Computed values

Q: What does HSE06@PBE give for Ba2ZrSnO6 (P4/mmm) (at 8 GPa, started as Amm2)?
A: The theoretical minimum direct band gap is 6.077 eV.
Experiment gives BaZr0.5Sn0.5O3 (alloy, Pm-3m) at ambient pressure a band gap of 4.2 eV (UV-vis diffuse reflectance at room temperature).

Task: estimate the PBE+D2 result for ScIn3N4 (P-43m).
Answer: theoretical energy gap 1.19 eV

Q: What does DFT-PBEsol give for BaMn2O3 (Cmmm)?
A: The magnetic moment per atom is 1.25 Bohr magnetons per atom.

Task: estimate the PET-MAD-S 1.6 (machine-learned potential) result for K2SnGeI6 (Pm).
Answer: ΔEf -1.06 eV/atom

Task: estimate the MS2 result for MgLaYO4 (I4mm) (at 4 gigapascals).
Answer: electron effective mass m* 0.52 m0

Q: What does DFT-PBEsol give for Fe2CoNi (Pmm2) (+3.6% [001]/[010] shear strain)?
A: The average DOS within approximately ±0.4 eV of the Fermi level is 1.131 states/eV per atom, the largest local spin magnetic moment μ_spin is 2.466 μ_B, the E_strain is 1.416 meV per atom and the shearing stress (τ) is 1.134 GPa.

Q: What does DFT-PBE give for ZrMoCu6 (Pmm2)?
A: The average volume per atom is 13.7 A^3/atom.

Q: What does rVV10 give for ordered Mo0.5W0.5Te2 (P-6m2) (remark: doubtful)?
A: The hole effective mass mh* harmonically averaged over directions is 1.372 m0.